AgAlSn in F-43m, on the lattice of PtAlSn; HSE; computed band gap 0.0 eV
Pb2AgBr5 in C2/c, No. 15, under 1 GPa pressure; PBEsol0+SOC; computed band gap 3.0 eV
ZnSrBaSb2 in Cmc21, No. 36; TASK; computed band gap 1.1 eV
Hg2MgS3 in Cc, No. 9, +3.6% strain along [010], no Poisson relaxation; HSE; computed band gap 1.5 eV
ordered Ag2ZnSiSe1.5S2.5 in P1, No. 1, +4.5% strain along [100], no Poisson relaxation; HSE; computed band gap 2.3 eV
ordered Zr0.5Ti0.5S2Br1.5Cl0.5 in P1, No. 1; HISS+SOC; computed band gap 2.5 eV
Ag3PdLa4 in P4/mmm, No. 123; HSE; computed band gap 0.0 eV
BeCu2Br3Cl in Cm; DSH; computed band gap 5.6 eV
ordered VW0.5Mo0.5 in Fm-3m, No. 225, under 1.5 GPa pressure; GGA-PBEsol; computed band gap 0.0 eV
Ni2RhTi in I4/mmm, No. 139, using the TiRhCu2 cell parameters; PBEsol+DMFT; computed band gap 0.0 eV
Ba4N2FCl in R-3m; HSE; computed band gap 1.9 eV
MnS2 in P-3m1; HSE; computed band gap 0.2 eV [experiment: MnS2 (Pa-3): band gap = 2.0 eV (approximate value quoted from Zhou et al.)]
Ga2Al3As3Sb2 in Imm2, +3% biaxial strain in the (001) plane, other dimensions held; DSH; computed band gap 1.3 eV
CuPt-type GaAs0.5Sb0.5; r²SCAN; computed band gap 0.0 eV [experiment: GaAs0.5Sb0.5 (alloy, F-43m): band gap = 0.81 eV]
TiMoCN in P4mm, on the lattice of TiNbCN; HSEsol+SOC; computed band gap 0.0 eV
La2CdCuSi2 in P-6m2; HSEsol+SOC; computed band gap 0.0 eV